DFT results

Na3As-type Na3Sb (0001) surface, slab thickness = 9.5 Å
functional: HSE
calculated smallest valence-to-conduction band gap at the same k-point: 1.158 eV
experimental value: Na3Sb (hexagonal, P63/mmc): band gap 1.1 eV (n-type photocathode)

W2Mo2S5Se3 in Cm, sheet, 1 layer
functional: HSE06@PBE
calculated smallest valence-to-conduction band gap at the same k-point: 2.217 eV

1T-HfS2, two-dimensional crystal, 1 ML
functional: optB86b-vdW
calculated smallest valence-to-conduction band gap at the same k-point: 2.039 eV

InAlBAs3 (11-20) surface in P3m1, slab thickness = 3.9 Å
functional: WC
calculated smallest valence-to-conduction band gap at the same k-point: 1.466 eV

PbBr2 in P63mc, two-dimensional crystal, 2 monolayers
functional: rev-vdW-DF2
calculated smallest valence-to-conduction band gap at the same k-point: 2.709 eV
experimental value: bulk PbBr2 (Pnma): band gap 4.1 eV (8 K, two-photon excitation spectroscopy)

Mo2S3Se in Pm, two-dimensional crystal, 2 monolayers
functional: HSE06@PBE
calculated smallest valence-to-conduction band gap at the same k-point: 1.693 eV

SnGeO4 (100) surface in Cmmm, slab thickness = 9.7 Å
functional: HSE06@PBE
calculated smallest valence-to-conduction band gap at the same k-point: 2.154 eV

Li4NH in I41/a, (110) surface, 6.8 Å film
functional: HSE06@PBE
calculated smallest valence-to-conduction band gap at the same k-point: 2.873 eV

rhombohedral In2O3 (0001) surface, slab thickness = 4.9 Å
functional: r2SCAN+rVV10
calculated smallest valence-to-conduction band gap at the same k-point: 1.596 eV
experimental value: bulk In2O3 (cubic bixbyite, Ia-3): band gap 2.9 eV

WMoSe4 in C2/m
functional: r2SCAN+rVV10
calculated smallest valence-to-conduction band gap at the same k-point: 1.432 eV
experimental value: WMoSe4 (alloy, P63/mmc): smallest direct gap 1.56 eV (optical absorption at room temperature)

SiS2 in P21/c, two-dimensional crystal, 2 monolayers
functional: HSE06@PBE
calculated smallest valence-to-conduction band gap at the same k-point: 4.400 eV

Mo2S3Te in Cm, sheet, 2 layers
functional: DFT-LDA
calculated smallest valence-to-conduction band gap at the same k-point: 1.247 eV

PbFCl-type BaHCl (100) surface, slab thickness = 11.1 Å
functional: HSE
calculated smallest valence-to-conduction band gap at the same k-point: 4.573 eV

AgBiO2 in C2/m
functional: HSE
calculated smallest valence-to-conduction band gap at the same k-point: 2.921 eV

Al2B3P5 (010) surface in Cm, slab thickness = 6.8 Å
functional: HSE06@PBE
calculated smallest valence-to-conduction band gap at the same k-point: 1.576 eV

InAlN2 in P3m1, (11-20) surface, 6.7 Å film
functional: HSE
calculated smallest valence-to-conduction band gap at the same k-point: 2.130 eV
experimental value: Al0.5In0.5N (alloy, wurtzite, P63mc): optical gap 2.56 eV (film, sputtered on sapphire, degenerate n-type 10^20-10^21 cm-3, Burstein-Moss shifted)

B2NP (11-20) surface in P3m1, slab thickness = 8.7 Å
functional: GGA-PBEsol
calculated smallest valence-to-conduction band gap at the same k-point: 0.938 eV

TiGeO4 (001) surface in P21/c, slab thickness = 7.4 Å
functional: HSE
calculated smallest valence-to-conduction band gap at the same k-point: 3.616 eV

PbCdSSe (11-20) surface in R3m, slab thickness = 10.4 Å
functional: HSE
calculated smallest valence-to-conduction band gap at the same k-point: 2.481 eV

Y4InN5 in Immm
functional: HSE06@PBE
calculated smallest valence-to-conduction band gap at the same k-point: 2.027 eV

CuPt-ordered GaAlAs2 (11-20) surface, slab thickness = 8.0 Å
functional: GGA-PBE
calculated smallest valence-to-conduction band gap at the same k-point: 1.490 eV

ZnCd2Hg3S3Te3 (010) surface in Cm, slab thickness = 19.5 Å
functional: HSE
calculated smallest valence-to-conduction band gap at the same k-point: 0.890 eV

InGaO3 in R-3
functional: PBE0@PBE
calculated smallest valence-to-conduction band gap at the same k-point: 4.244 eV
experimental value: InGaO3 (β-Ga2O3 type, C2/m): band gap 3.3 eV (approximate)

Sn2SSe (100) surface in Pmn21, slab thickness = 6.2 Å
functional: GGA-PBEsol
calculated smallest valence-to-conduction band gap at the same k-point: 0.820 eV

Sn2ZnO3 in P21/m
functional: r2SCAN+D3(BJ)
calculated smallest valence-to-conduction band gap at the same k-point: 1.157 eV

Cd3SeTe2 (11-20) surface in P3m1, slab thickness = 9.2 Å
functional: PBE0@PBE
calculated smallest valence-to-conduction band gap at the same k-point: 2.649 eV

InAl2P3 in P3m1
functional: HSEsol
calculated smallest valence-to-conduction band gap at the same k-point: 2.532 eV

zinc blende AlP (110) surface in F-43m, slab thickness = 5.8 Å
functional: HSE
calculated smallest valence-to-conduction band gap at the same k-point: 1.258 eV
experimental value: bulk AlP (F-43m): smallest direct gap 3.6 eV (298 K, at zone centre)

2H-WSSe in P63mc
functional: PBE0@PBE
calculated smallest valence-to-conduction band gap at the same k-point: 2.870 eV
experimental value: WSSe (alloy, P63/mmc): optical gap 1.77 eV (1 layer, micro-photoluminescence peak)

GeSi3O8 (010) surface in Cmmm, slab thickness = 9.1 Å
functional: HSE06@PBE
calculated smallest valence-to-conduction band gap at the same k-point: 4.075 eV

LiAgF2 (110) surface in I-42d, slab thickness = 9.2 Å
functional: HSE06@PBE
calculated smallest valence-to-conduction band gap at the same k-point: 3.596 eV

rock-salt MgS in Fm-3m, (001) surface, 7.8 Å film
functional: r2SCAN+rVV10
calculated smallest valence-to-conduction band gap at the same k-point: 3.858 eV